{"compound": "baddeleyite-type TaNO", "method": "DD-PBE0", "theoretical minimum direct band gap [eV]": 3.175, "experiment": "smallest direct gap 2.67 eV (powder, optical)"}
{"compound": "Zr3PbBa2O9", "space_group": "C2", "system": "+1.2% biaxial strain in the (100) plane", "method": "r2SCAN+rVV10", "theoretical minimum direct band gap [eV]": 4.087}
{"compound": "RuNaO3", "space_group": "P2_1/c", "method": "r2SCAN0", "remark": "doubtful", "theoretical minimum direct band gap [eV]": 1.157}
{"compound": "C12H4N2Se2", "space_group": "P-1", "system": "on the lattice of C12H4N2S2", "method": "HISS", "theoretical minimum direct band gap [eV]": 1.042}
{"compound": "SnTeS4", "space_group": "P-1", "method": "GW (G0W0 from r2SCAN)", "theoretical minimum direct band gap [eV]": 1.536}
{"compound": "Al6GaBN8", "space_group": "P3m1", "method": "DD-r2SCANH", "theoretical minimum direct band gap [eV]": 5.811}
{"compound": "AuTePSe", "space_group": "R3m", "method": "HSEsol", "theoretical minimum direct band gap [eV]": 0.302}
{"compound": "HgCa2O2Cl2", "space_group": "C2/m", "method": "DFT-HSE06", "theoretical minimum direct band gap [eV]": 5.262}
{"compound": "Cu2Ga2Sr3O5Se2", "space_group": "I4/mmm", "system": "-0.5% uniaxial strain along [100]", "method": "DFT-HSE06", "theoretical minimum direct band gap [eV]": 1.090}
{"compound": "PbTiP2O8", "space_group": "C2/m", "method": "Hartree-Fock", "theoretical minimum direct band gap [eV]": 12.68}
{"compound": "C16H6S6", "space_group": "C2/c", "system": "at 1 GPa", "method": "DD-r2SCANH", "theoretical minimum direct band gap [eV]": 2.774}
{"compound": "InAgSe2", "space_group": "P4_2/m", "system": "+1% uniaxial strain along [100], other dimensions held", "method": "PBEsol+D3", "theoretical minimum direct band gap [eV]": 2.664, "experiment": "unstrained InAgSe2 (chalcopyrite, I-42d): band gap 1.24 eV"}
{"compound": "BaKSb", "space_group": "P-62m", "method": "DFT-r2SCAN", "theoretical minimum direct band gap [eV]": 1.019}
{"compound": "Na3Ba3As2Bi", "space_group": "P-62m", "method": "GW (G0W0 from HSE06)", "theoretical minimum direct band gap [eV]": 1.654}
{"compound": "Ga2InBAs4", "space_group": "P-4m2", "method": "DFT-PBEsol", "remark": "doubtful: the gap is so narrow that the bands may be crossed or inverted", "theoretical minimum direct band gap [eV]": 0.140}
{"compound": "C4H6N6Se3", "space_group": "C2/c", "method": "r2SCAN+D3(BJ)", "theoretical minimum direct band gap [eV]": 1.377}
{"compound": "BiAl2Rb2AsH2", "space_group": "Pm", "system": "-1.6% uniaxial strain along [010]", "method": "N12-SX", "theoretical minimum direct band gap [eV]": 2.072}
{"compound": "MoNiF6", "space_group": "R-3", "system": "+1.2% uniaxial strain along [0001]", "method": "evGW@r2SCAN", "theoretical minimum direct band gap [eV]": 4.523}
{"compound": "In3Ga3NP4As", "space_group": "P1", "system": "-0.75% biaxial strain in the (010) plane", "method": "DFT-HSE06", "theoretical minimum direct band gap [eV]": 1.088, "energy difference ΔE with respect to the unstrained lattice [meV/atom]": 1.210, "average in-plane normal stress (+ tensile, − compressive) [GPa]": -1.215}
{"compound": "CuSc5Se6S2", "space_group": "R3m", "system": "+0.5% biaxial strain in the (0001) plane", "method": "DFT-HSE06", "theoretical minimum direct band gap [eV]": 1.982, "energy difference ΔE with respect to the unstrained lattice [meV/atom]": 0.328, "average in-plane normal stress (+ tensile, − compressive) [GPa]": 0.517}
{"compound": "changchengite (BiIrS)", "method": "DFT-HSE06", "theoretical minimum direct band gap [eV]": 1.819, "hole conductivity effective mass (directional harmonic mean) [m_0]": 0.362}
{"compound": "GaBN2", "space_group": "P-6m2", "system": "at 2 GPa", "method": "GW (G0W0 from r2SCAN)", "theoretical minimum direct band gap [eV]": 3.333}
{"compound": "Cs4Ag2PAs", "space_group": "Amm2", "system": "+1.6% biaxial strain in the (100) plane", "method": "revPBE0", "theoretical minimum direct band gap [eV]": 2.416}
{"compound": "rutile HfO2", "method": "DFT (LDA)", "theoretical minimum direct band gap [eV]": 3.802, "experiment": "HfO2 (phase not stated): smallest direct gap 5.9 eV"}